DFT results

According to DFT-PBEsol, the (11$\bar{2}$0) facet of trigonal magnesium phosphide (space group P$\bar{3}$m1, trigonal) (6.2-Å-thick slab) has a surface energy of 0.99 J/m².
According to DFT-r2SCAN, the (11-20) surface of PdNi2 (space group P-3m1) (6.6 Å film) has a work function of 4.53 eV.
According to DFT-PBEsol, a (001) surface slab of indium (t ≈ 7 Å, outermost In atoms replaced with Fe) has a net magnetic moment of 1.27 μB per atom.
At the DFT-r2SCAN level, hexagonal TaScN$_2$ (space group P6$_3$/mmc, hexagonal) shows a lattice constant a of 3.064 Å and a lattice constant c of 10.62 Å. Experimentally, TaScN2 (P63/mmc) has a = 3.053, c = 10.569 Å (ScMN2-type (inverse MAX phase), powder X-ray diffraction).
At the DFT-PBEsol level, In3AlO6 (space group R3) (remark: doubtful) shows a hole mass (harmonic mean over directions) of 2.467 m_e.
According to DFT-PBE, a (110) surface slab of PdRh (~8 Å slab cut parallel to the {100} planes of the cubic parent structure) has a work function of 5.09 eV.
At the DFT-r2SCAN level, Al2GaAs3 (space group P1) shows a calculated band gap of 1.49 eV.
At the DFT-r2SCAN level, a (001) surface slab of vanadium monocarbide (thickness ≈ 8 Å) shows a calculated band gap of 0.00 eV.
According to DFT-r2SCAN, the (001) facet of monoclinic Ir$_2$Co (space group C2/c, monoclinic) (8.6-Å-thick slab) has a density of states within about 0.2 eV of the Fermi level of 1.154 states/eV per atom and a spin polarisation near the Fermi level of -16.85 %.
According to PET-OMAD-S (machine-learned potential), $\mathrm{Bi_{Te}}$ in trigonal Cd$_3$Se$_2$Te (space group P$\bar{3}$m1, trigonal) (site fraction 1/4) has a substitution energy of 0.93 eV.
According to PBE+D3(BJ), monoclinic MoWS$_2$Se$_2$ (space group Pm, monoclinic) (remark: doubtful) has a mean electron effective mass of 0.57 electron masses.
According to LDA (VWN), $\mathrm{C_{B}}$ (site 2 of 2) in hexagonal Al$_3$MgB$_8$ (space group P6/mmm, hexagonal) (with 12.5% carbon) has a density of states within about 0.4 eV of the Fermi level of 0.144 states/eV per atom.
According to DFT-PBE, tetragonal TiHf$_3$C$_2$N$_2$ (space group P4mm, tetragonal) has a lattice constant a of 3.217 Å and a lattice constant c of 9.060 Å.
According to DFT-PBE, the (100) surface of HfO2 (space group P42/nmc) (5.4 Å film) has a distance between the film's outermost nuclei of 3.826 Å.
According to PET-OMat-S (machine-learned potential), tetragonal Mg$_2$BaSb$_2$ (space group P4/nmm, tetragonal) has a formation energy of -0.61 eV per atom.
According to PBE+D3(BJ), a neutral Ga-on-Se antisite (site 1 of 3) in Ga4Se3S (space group P3m1) (32-atom cell, from the pure elements) has a formation energy of 2.93 eV.
At the DFT-r2SCAN level, $\mathrm{Ge_{Sb}}$ in tetragonal CdKSb (space group P4/nmm, tetragonal) (site fraction 1/8) shows a calculated gap between filled and empty levels of 0.000 eV.
At the DFT-PBEsol level, the (110) surface of MgIn (space group P4/mmm) (18.3 Å film) shows a density of states within about 0.2 eV of the Fermi level of 0.424 states/eV per atom.
According to PBE+D3(BJ), $\mathrm{Sn_{Al}}$ in trigonal AlBNP (space group P3m1, trigonal) (site fraction 1/9) has a lattice constant a of 3.179 Å, a lattice constant c of 6.429 Å, a mean distance from the doped site to its 3 nearest neighbours of 1.995 Å and a change in volume per atom of 0.536 %.
At the PET-OMat-S (machine-learned potential) level, Ag (space group Cmcm) shows a volume of 17.9 Å³ per atom. In the lab, Ag (Fm-3m) shows a volume of 17.06 Å³/atom (diffraction).
At the DFT-PBEsol level, the (11$\bar{2}$0) facet of rhombohedral Mg$_5$S$_3$Se$_2$ (space group R3m, rhombohedral) (8.2-Å-thick slab) (remark: doubtful: it includes the strain energy of another functional's geometry) shows a surface energy of 0.53 J/m².
At the DFT-PBE level, the (010) facet of baddeleyite titania (7.3-Å-thick slab) shows a calculated smallest direct gap of 1.902 eV. As measured, bulk TiO2 (anatase, I41/amd) has a smallest direct gap of 3.5 eV.
At the r2SCAN+rVV10 level, monoclinic ReMoS$_4$ (space group Pm, monoclinic) shows a volume of 17.9 Å³ per atom.
At the PET-OMat-S (machine-learned potential) level, neutral $\mathrm{V_{Zr}}$ (site 1 of 2) in trigonal Zr$_2$Hf$_3$S$_3$Se$_7$ (space group P3m1, trigonal) (45-atom supercell, referenced to the pure elements) (remark: doubtful: it includes the strain energy of another functional's geometry) shows a formation energy of 7.05 eV.